Calculated properties

1. SnSiO4 (C2), (010) plane strained biaxially by -1.2%: PBE+D3(BJ) direction-averaged in-plane stress σip (positive for tension) -0.648 GPa
2. Fe2CoPt3Ni2 (Cmmm): PBEsol net magnetic moment μ 1.3 μB per atom
3. PtCu5 (C2/m): SevenNet-0 (machine-learned potential) shear modulus (VRH average) 44.91 GPa, Young's modulus (Voigt–Reuss–Hill average) 122.6 GPa
4. GaAlSe3 (R-3c): PBEsol density ρ 5.165 g/cm³, average nearest-neighbor distance 2.395 Å, lattice parameter a 6.475 Å, c lattice constant 17.73 Å, average of the 3 shortest interatomic distances from the Se site 2.479 Å
5. rock-salt ScS, (110) plane strained biaxially by -0.75%: PBEsol calculated energy gap 0.0 eV; vs experimental value: unstrained ScS (Fm-3m): band gap 0 eV (a metal, no gap)
6. MnCoFe4O8 (F-43m): PBE+U largest atomic spin magnetic moment 4.470 μ_B
7. AsSbSTe2, two-dimensional crystal: PBE (remark: without LO-TO splitting) highest phonon wavenumber at q = 0 (without LO–TO splitting) 230 cm⁻¹
8. Co2GaO3F (Pnma): PBE+U net magnetic moment μ 0.9 μB per atom
9. SnGe2Si3N8 (Pm), (010) plane strained biaxially by +2.4%: PET-MAD-S 1.6 (machine-learned potential) cell volume per atom 12 Å³/atom
10. SnGeS2Te2 (Pm), 1.5 GPa: r2SCAN+D3(BJ) electronic density of states near the Fermi level (within about 0.2 eV) 0.395 states/eV per atom
11. Hg2STe (P3m1), at the lattice parameters of Cd2STe: PET-OMat-S+D3(BJ) (machine-learned potential) shear modulus (VRH average) 8.26 GPa, Young's modulus (Voigt–Reuss–Hill average) 23.51 GPa, elastic tensor component C11 63.60 GPa, elastic tensor component C12 43.56 GPa, elastic tensor component C13 40.75 GPa, elastic tensor component C33 77.49 GPa
12. MgZn (P-6m2), (0001) plane strained biaxially by +1.5%: PBEsol lowest zone-center optical phonon frequency (negative if imaginary) 160.8 cm⁻¹
13. MoSe2, two-dimensional crystal, under an in-plane biaxial strain of +2%: HSE06@PBE calculated lowest direct bandgap 1.671 eV
14. In4Se3S (P3m1): HSE06@PBE calculated energy gap 1.0 eV
15. shandite-type Pd3Pb2S2, ε = +2% along [11-20], all other strain components zero: PET-MAD-S 1.6 (machine-learned potential) strain energy 1.743 meV atom⁻¹, uniaxial stress (+ tensile, − compressive) 1.310 GPa
16. WC (P6_3mc): PBE (remark: doubtful: it includes the strain energy of another functional's geometry) formation energy from the elements 0.4 eV per atom; vs experimental value: WC (α, P-6m2): formation enthalpy -9.67 kcal/mol (298.15 K)
17. 4H-SnSe2 (P63mc): PBE+D3(BJ) formation energy from the elements -0.4 eV per atom; vs experimental value: SnSe2 (P-3m1): formation enthalpy -124.7 kJ/mol (298 K)
18. Mg2GeSiO6 (R3): PBEsol hole conductivity effective mass (directional harmonic mean) 2.215 m_0
19. SnZrO3 (Pm-3m), at the lattice parameters of PbZrO3: PBEsol elastic tensor component C44 57.51 GPa, Poisson's ratio from the Hill-averaged bulk and shear moduli 0.301, polycrystalline longitudinal sound velocity 6.640 km/s, transverse acoustic velocity vT in polycrystalline form 3.542 km/s, elastic-constant Debye temperature TD 486.6 K
20. LaTaO4 (Cmmm): LDA hole conductivity effective mass (directional harmonic mean) 1.307 m_0
21. SnSi4C5 (P3m1): PBE+D3(BJ) hole conductivity effective mass (directional harmonic mean) 0.610 m_0
22. KNaMgF4 (I4mm): PBEsol (remark: doubtful) hole conductivity effective mass (directional harmonic mean) 3.928 m_0
23. CsNiCl3 (R-3m): PBEsol density ρ 4.010 g/cm³, average nearest-neighbor distance 2.608 Å, lattice parameter a 7.043 Å, c lattice constant 25.85 Å, average of the 6 shortest interatomic distances from the Ni site 2.388 Å
24. rock-salt LaAs (Fm-3m), +1% uniaxial strain along [111]: rSCAN strain energy 0.757 meV atom⁻¹, uniaxial stress (+ tensile, − compressive) 0.865 GPa
25. Pb2ZrTiO6 (P4mm): AM05 ΔE relative to I4mm -9.36 meV atom⁻¹
26. HfSiC2 (P3m1): MACE-MPA-0 (machine-learned potential) cell volume per atom 13 Å³/atom
27. Sc3InAlN5 (R3m): PET-OMat-S (machine-learned potential) compression modulus 195 GPa
28. AlB2 (P6/mmm), (0001) plane strained biaxially by -4.5%: r2SCAN electronic density of states near the Fermi level (within about 0.2 eV) 0.118 states/eV per atom, strain energy 78.95 meV atom⁻¹, direction-averaged in-plane stress σip (positive for tension) -36.20 GPa
29. Ca4SbBiO (I4mm): r2SCAN electron effective mass m* 0.24 m_0
30. VCrCl6, sheet, -1% uniaxial strain in its plane, at right angles to a shortest lattice vector: HSE06 net magnetic moment μ 0.6 μB per atom
31. IrHf2NbO8 (Cmm2), +2.4% uniaxial strain along [100], other dimensions held: PET-OMat-S (machine-learned potential) strain energy 8.966 meV atom⁻¹, uniaxial stress (+ tensile, − compressive) 9.320 GPa
32. AlB3P4 (P-43m): TPSS cell volume per atom 14 Å³/atom